compound, symmetry, method, result, measured
GeP, R3m, r2SCAN+D4, density 4.23 g/cm³; energy above competing phases 85 meV/atom; states at Fermi level 0.13 per eV per atom, "GeP (tetragonal high-pressure phase (distorted NaCl), quenched, I4mm): density = 4.9 g/cm³ (X-ray density)"
RbMnCl3, Pm-3m, r2SCAN+U+rVV10, formation energy -1.9 eV per atom, "RbMnCl3 (hexagonal, hexagonal BaTiO3 type, P63/mmc): formation enthalpy = -224.7 kcal/mol (298 K, solution calorimetry)"
příbramite (CuSbSe2), Pnma, an optimally tuned hybrid (PBE-based), tuned share of exact exchange at short range 24.7 %; spread of the Wannier function that it's tuned on 3.52 Å², -
hexagonal HgO, -, r2SCAN+D4, volume 16 Å³ per atom, HgO (Imm2): volume = 16.13 Å³/atom (diffraction)